Simulation summary

KBe2BO3F2 [R32] (-1.5% biaxial strain in the (10-10) plane) was studied in HSE06+BSE, where its binding energy of the first direct exciton equals 1.334 eV and its RI at 589 nm (incl. excitons) equals 1.557. In the lab, unstrained KBe2BO3F2 (R32) shows a refractive index of 1.487 (at 400 nm, in the basal plane). KBSiS4 [I-4] was studied in HSE06+BSE, where its binding energy of the first direct exciton equals 0.530 eV, its E_opt (first bright exciton) equals 4.211 eV and its RI at 589 nm (incl. excitons) equals 2.437. Ga2MoWO8F2 [P-4m2] was studied in HSE06+BSE, where its binding energy of the first direct exciton equals 1.701 eV and its RI at 589 nm (incl. excitons) equals 1.900. Within HSE06+BSE, Cs2RbGaF6 [R-3] is found to have a binding energy of the first direct exciton of 1.946 eV, an E_opt (first bright exciton) of 7.078 eV and a RI at 589 nm (incl. excitons) of 1.544. Within HSE06+BSE, BaSrF4 [P4/mmm] (1 + 1 superlattice) is found to have a binding energy of the first direct exciton of 1.444 eV, an E_opt (first bright exciton) of 7.296 eV and a RI at 589 nm (incl. excitons) of 1.602. RbO2Cl [Cmcm] (on the lattice of CsO2Cl) was studied in HSE06+BSE, where its binding energy of the first direct exciton equals 3.634 eV and its E_opt (first bright exciton) equals 3.401 eV. CsKBe2Br6 [Cm] (-0.75% biaxial strain in the (100) plane) was studied in HSE06+BSE, where its binding energy of the first direct exciton equals 0.695 eV, its E_opt (first bright exciton) equals 5.067 eV and its RI at 589 nm (incl. excitons) equals 1.866. Within HSE06+BSE, AlSBr [C2/m] (on the lattice of AlSCl) is found to have a binding energy of the first direct exciton of 0.550 eV and a RI at 589 nm (incl. excitons) of 2.255. Ba2LaNbO6 [I4/m] was studied in HSE06+BSE (remark: doubtful), where its binding energy of the first direct exciton equals 0.627 eV, its E_opt (first bright exciton) equals 4.273 eV and its RI at 589 nm (incl. excitons) equals 2.233. Within G0W0+BSE, Li2BF5 [I41/amd] is found to have a binding energy of the first direct exciton of 2.108 eV, an E_opt (first bright exciton) of 10.56 eV and a RI at 589 nm (incl. excitons) of 1.350. NaNbF6 [Fm-3m] (on the lattice of InNbF6) was studied in G0W0+BSE, where its binding energy of the first direct exciton equals 5.145 eV, its E_opt (first bright exciton) equals 7.038 eV and its RI at 589 nm (incl. excitons) equals 1.283. Within HSE06+BSE, MgC2 [C2/m] is found to have a binding energy of the first direct exciton of 0.867 eV, an E_opt (first bright exciton) of 4.313 eV and a RI at 589 nm (incl. excitons) of 2.214. ZnSeF [C2] was studied in HSE06+BSE, where its binding energy of the first direct exciton equals 1.038 eV and its E_opt (first bright exciton) equals 1.918 eV. RbTaF6 [Fm-3m] (+3% uniaxial strain along [111]) was studied in G0W0+BSE, where its binding energy of the first direct exciton equals 4.919 eV, its E_opt (first bright exciton) equals 7.184 eV and its RI at 589 nm (incl. excitons) equals 1.324. MgGeTeO6 [P312] was studied in HSE06+BSE, where its binding energy of the first direct exciton equals 0.705 eV, its E_opt (first bright exciton) equals 4.150 eV and its RI at 589 nm (incl. excitons) equals 1.915. Within HSE06+BSE, CsC2O2 [C2/m] (-2.4% uniaxial strain along [010]) is found to have a binding energy of the first direct exciton of 2.895 eV. Within HSE06+BSE, Ra2ScBiO6 [Fm-3m] is found to have a binding energy of the first direct exciton of 0.580 eV and a RI at 589 nm (incl. excitons) of 2.341. Within HSE06+BSE, delafossite AgAlO2 [R-3m] (at 6 GPa) is found to have a binding energy of the first direct exciton of 0.423 eV, an E_opt (first bright exciton) of 3.872 eV and a RI at 589 nm (incl. excitons) of 2.472. Within HSE06+BSE, LuTaO4 [P2/c] (+0.8% uniaxial strain along [010]) (remark: doubtful) is found to have a binding energy of the first direct exciton of 1.089 eV, an E_opt (first bright exciton) of 5.192 eV and a RI at 589 nm (incl. excitons) of 2.179. Within HSE06+BSE, alpha-nitrogen (N) (at 3 GPa) is found to have a binding energy of the first direct exciton of 5.262 eV and a RI at 589 nm (incl. excitons) of 1.488. As measured, N2 (Pa-3) has a refractive index of 1.252 (film, at 670 nm, 19 K, two-angle laser interferometry). Within HSE06+BSE, MgSO4 [Cmcm] is found to have a binding energy of the first direct exciton of 1.161 eV and a RI at 589 nm (incl. excitons) of 1.653. In the lab, MgSO4 (Cmcm) shows a refractive index of 1.56 (orthorhombic, at 589 nm, single value). Within HSE06+BSE, KHS [P21/m] is found to have a binding energy of the first direct exciton of 0.727 eV, an E_opt (first bright exciton) of 3.688 eV and a RI at 589 nm (incl. excitons) of 1.919. K2TeO4 [I-42m] was studied in HSE06+BSE, where its binding energy of the first direct exciton equals 3.268 eV and its E_opt (first bright exciton) equals 2.788 eV. KScO2 [P63/mmc] was studied in HSE06+BSE, where its binding energy of the first direct exciton equals 0.850 eV, its E_opt (first bright exciton) equals 5.126 eV and its RI at 589 nm (incl. excitons) equals 2.038. CsRbSn2F6 [Pm] (on the lattice of CsRbGe2F6) was studied in G0W0+BSE, where its binding energy of the first direct exciton equals 1.010 eV, its E_opt (first bright exciton) equals 3.122 eV and its RI at 589 nm (incl. excitons) equals 1.901. Within HSE06+BSE, tetragonal LaVO4 (remark: doubtful) is found to have a binding energy of the first direct exciton of 1.044 eV, an E_opt (first bright exciton) of 3.957 eV and a RI at 589 nm (incl. excitons) of 2.116. rhombohedral KNbO3 (+1.5% uniaxial strain along [1-100], other dimensions held) was studied in HSE06+BSE, where its binding energy of the first direct exciton equals 0.717 eV, its E_opt (first bright exciton) equals 3.978 eV and its RI at 589 nm (incl. excitons) equals 2.337. Experiment gives unstrained KNbO3 (Amm2) a refractive index of 2.2 (single crystal, at 633 nm). Within G0W0+BSE, Ca2PbBr6 [C2/m] is found to have a binding energy of the first direct exciton of 0.651 eV, an E_opt (first bright exciton) of 4.372 eV and a RI at 589 nm (incl. excitons) of 2.063. Within HSE06+BSE, SrH2PbO2BrCl [Cm] (+3% uniaxial strain along [100]) is found to have a binding energy of the first direct exciton of 0.544 eV, an E_opt (first bright exciton) of 3.819 eV and a RI at 589 nm (incl. excitons) of 2.138. Within HSE06+BSE, LiAlO2 [R-3m] is found to have a binding energy of the first direct exciton of 0.773 eV, an E_opt (first bright exciton) of 4.931 eV and a RI at 589 nm (incl. excitons) of 1.754. When LiAlO2 (phase not stated) is measured, the refractive index is 1.606 (at 589 nm, along c). Within HSE06+BSE, Mg5ZnO6 [P-3m1] (at 10 GPa) is found to have a binding energy of the first direct exciton of 0.668 eV and a RI at 589 nm (incl. excitons) of 1.831. Within HSE06+BSE, CsTiO6Cl [P312] is found to have a binding energy of the first direct exciton of 1.102 eV.